| Crystal | Symmetry | System | Functional | Remark | Result | experiment |
|---|---|---|---|---|---|---|
| α-cristobalite GeO2 | - | +2.4% biaxial strain in the (100) plane | AK13 | - | harmonic average of the effective mass of holes over crystal directions 3.612 m₀ | - |
| Nb3Co2PdSi3 | #156 | - | DFT (r2SCAN) | - | ΔHf -0.26 eV per atom | - |
| Cd7Al | Fm-3m | - | mBEEF | - | calculated band gap 0.00 eV | - |
| IBr3 | P-1 | on the lattice of ICl3 | r²SCANh | - | calculated band gap 1.78 eV | - |
| Ba2AgNiSb2 | #187 | - | PBEsol+SOC | - | electronic density of states near the Fermi level (within about 0.2 eV) 0.629 states/eV per atom; highest spin magnetic moment among all atomic sites 0.184 μB; maximum magnitude of the site-projected orbital moment 0.033 μB | - |
| CrBiS2 | R-3m | - | DFT (LDA) | - | electronic density of states near the Fermi level (within about 0.4 eV) 0.259 states/eV per atom; highest spin magnetic moment among all atomic sites 3.143 μB | - |
| CrB-type NbB | Cmcm | +3% biaxial strain in the (010) plane | r²SCAN-L | - | electronic density of states near the Fermi level (within about 0.2 eV) 0.240 states/eV per atom; average vF 5.249 10⁵ m/s; strain energy Es 36.05 meV/atom; mean in-plane stress σ∥ (positive = tensile) 16.41 GPa | - |
| IrAuS4 | #10 | - | DFT (PBEsol) | - | ΔHf -0.33 eV per atom | - |
| YSc4BN6 | #10 | - | DFT (r2SCAN) | - | harmonic average of the effective mass of holes over crystal directions 0.367 m₀ | - |
| SnZrS2Se2 | - | freestanding sheet | DFT (PBEsol) | without LO-TO splitting | top zone-centre optical mode 318 cm-1 | - |
| Xe | Fmmm | - | HSE06+D3 | - | total energy relative to the hexagonal close-packed (A3) phase 12.80 meV/atom | - |
| Al6N3As2Bi | #8 | - | PET-MAD-S 1.6 (machine-learned potential) | - | incompressibility 84 GPa | - |
| Cs2MnF6 | #164 | +2% biaxial strain in the (0001) plane, other dimensions held | DFT (PBEsol) | - | average nearest-neighbour interatomic distance 2.115 angstrom; shortest Cs–neighbor distance in the first coordination shell 3.132 angstrom; longest Cs bond length in the first coordination shell 3.255 angstrom | - |
| L10 VIr | #123 | - | hybrid DFT (HSE06) | - | volume 13.4 A^3/atom | volume = 14.00 Å³/atom (diffraction) |
| CdTlSbS | #160 | - | hybrid DFT (HSE06) | - | calculated band gap 0.00 eV | - |
| Nb2Mo2CN3 | #156 | -1.2% uniaxial strain along [0001] | DFT (r2SCAN) | - | unit-cell edge length a 2.932 angstrom; cell length c 11.36 angstrom; density ρ 8.474 g/cc; average nearest-neighbour interatomic distance 2.179 angstrom; shortest N–neighbor distance in the first coordination shell 2.147 angstrom; longest N bond length in the first coordination shell 2.297 angstrom | - |
| CCl2F2 | #43 | at 4 GPa | rev-vdW-DF2 | - | calculated band gap 5.28 eV | - |
| TaNbPd | P4/nmm | - | PBEsol+DMFT | - | largest lasting magnetic moment of any d shell in the paramagnetic regime 0.104 μB; maximum short-time (τ = 0) d-shell moment 1.726 μB; quasiparticle mass enhancement 1/Z 1.050 | - |
| V3FeCo4 | #139 | - | DFT (PBEsol) | - | electronic density of states near the Fermi level (within about 0.4 eV) 1.121 states/eV per atom; Voigt–Reuss–Hill shear modulus 114.8 GPa; Hill-averaged Young's modulus 298.8 GPa; max. Γ phonon freq. (computed cell) 347.3 cm-1; highest spin magnetic moment among all atomic sites 1.208 μB; Poisson's ratio (Hill) 0.301 | - |
| alpha-As2Te3 | C2/m | +4.5% shear strain between [001] and [010] | r²SCAN+D3(BJ) | - | harmonic average of the effective mass of holes over crystal directions 0.145 m₀; strain energy Es 6.528 meV/atom; shear stress component 1.589 GPa | unstrained As2Te3 (C2/m): hole mass = 0.5 m_e |
| OsGaO4 | #14 | +1% biaxial strain in the (100) plane | DFT (r2SCAN) | - | electronic density of states near the Fermi level (within about 0.4 eV) 0.532 states/eV per atom; strain energy Es 2.656 meV/atom; mean in-plane stress σ∥ (positive = tensile) 4.255 GPa | - |
| MnSe2 | #166 | - | rev-vdW-DF2 | - | volume 20.2 A^3/atom | MnSe2 (Pa-3): volume = 22.02 Å³/atom (diffraction) |
| HfScAl | #194 | - | DFT (r2SCAN) | - | electronic density of states near the Fermi level (within about 0.2 eV) 1.421 states/eV per atom; Voigt–Reuss–Hill shear modulus 43.80 GPa; Hill-averaged Young's modulus 113.7 GPa; second-order elastic constant C11 152.5 GPa; second-order elastic constant C12 97.13 GPa; second-order elastic constant C13 45.26 GPa | - |
| IrSi2 | #225 | - | DFT (r2SCAN) | - | second-order elastic constant C44 38.00 GPa; Poisson's ratio (Hill) 0.439; vL (polycrystal) 5.088 km/s; transverse elastic wave velocity in the polycrystal 1.672 km/s; Debye temperature (elastic) 228.4 K | - |
| MgV2O4 | #141 | at 10 GPa | CAM-B3LYP | - | net magnetization 0.00 μ_B/atom | - |
| CaFe5 | P6/mmm | - | BEEF-vdW | - | volume 15.0 A^3/atom | - |
| MnAl2TiO6 | #146 | +1% biaxial strain in the (0001) plane | SevenNet-l3i5 (machine-learned potential) | not the ground state | volume 10.0 A^3/atom | - |
| NiPtAl2 | P4/mmm | - | vdW-DF2 | - | volume 14.4 A^3/atom | - |
| CaIrO3 | #182 | - | r²SCAN+SOC | - | electronic density of states near the Fermi level (within about 0.2 eV) 0.347 states/eV per atom | - |
| Ca2Nb2O7 | #12 | -2% biaxial strain in the (001) plane | DFT (PBEsol) | doubtful | harmonic average of the effective mass of holes over crystal directions 1.740 m₀ | - |
| Ti2IrCo | #166 | - | OFR2 | doubtful: it includes the strain energy of another functional's geometry | ΔHf -0.70 eV per atom | - |
| Hg2Cd5S7 | #119 | - | DFT (LDA) | - | ΔHf -0.67 eV per atom | - |